Computed values

Formula  Symmetry  Case  Method  Remark  Computed band gap [eV]  observed
tetragonal Sc5InN6  P4/mmm, no. 123  -2% biaxial strain parallel to (001)  DFT (PBEsol)  -  0.00  -
ramsdellite TiO2  Pnma  -  GFN1-xTB (tight binding)  -  1.97  TiO2 (phase not stated): band gap = 3.0 eV (bulk)
monoclinic Ag2CdGeTe3Se  Cm, no. 8  -  HLE17  -  0.27  -
orthorhombic Ga2SeTe2  Imm2, no. 44  uniaxially strained by +1.5% along [100]  hybrid DFT (HSE06)  -  1.92  unstrained Ga2SeTe2 (defect zincblende with ordered vacancy planes, F-43m): band gap = 1.22 eV (optical transmission and reflectance)
rhombohedral CoPd2PtTe6  R-3, no. 148  -  HISS  -  0.00  -
monoclinic MnTaSe3  P2_1/m, no. 11  at 1 GPa  r2SCAN+rVV10  -  0.00  -
tetragonal Hf3Mn2Ag  P4/mmm, no. 123  -  OFR2  -  0.00  -
monoclinic Te2I  C2/m, no. 12  +4.5% shear, axes [001] and [010]  r2SCAN+D3(BJ)  -  0.49  unstrained Te2I (phase not stated): band gap = 0.69 eV (single crystal, thermal gap from conductivity, electrical conductivity vs temperature)
InB4P3As2  R3m  -  hybrid DFT (HSE06)  -  0.00  -
rhombohedral PbTaNbV2O11  R3m, no. 160  -  hybrid DFT (HSE06)  -  3.85  -
RuO2  P42/mnm  -  OFR2  -  0.00  band gap = 0 eV (rutile, metallic, no gap)
tetragonal Nb2Co2GaAs  I-42d, no. 122  at the lattice parameters of Nb2Co2GaSb  DFT (r2SCAN)  -  0.90  -
monoclinic Pb6Zn4Se4TeS5  Pm, no. 6  -  DFT (PBEsol)  -  0.45  -
BaPbPCl  R3m  -  hybrid DFT (HSE06)  -  1.90  -
CoFe3PdNi3  Imm2  -  DFT (PBEsol)  -  0.00  -
Mn3P  I-4  -0.8% uniaxial strain along [001]  DFT (r2SCAN)  -  0.00  unstrained Mn3P (I-4): band gap = 0 eV (a metal, no gap)
In3AlP3As  Cm  -  DFT (r2SCAN)  -  1.39  -
tetragonal RuCu5  P4/mmm, no. 123  -  BEEF-vdW  -  0.00  -
FrCs2Ag3Sb2  R-3m  -  DFT (PBEsol)  -  1.19  -
RhTeCl  C2/m  +3.6% shear strain between [001] and [010]  HSE06+D3  doubtful: the k-points may have missed a band edge, or a crossing of bands  1.71  unstrained RhTeCl (C2/m): band gap = 0.7 eV (295 K, transmission EELS excitation onset)
rhombohedral CaCu4In2Sn  R-3m, no. 166  at the lattice parameters of CaPd4In2Sn  hybrid DFT (HSE06)  -  0.00  -
monoclinic VPt2S3Se3  Cm, no. 8  at the lattice parameters of SnPt2S3Se3  hybrid DFT (HSE06)  -  0.00  -
monoclinic MgCdCu4P4  C2/m, no. 12  -  hybrid DFT (HSE06)  -  0.00  -
tetragonal ReCoIn  I4mm, no. 107  -  DFT (r2SCAN)  -  0.00  -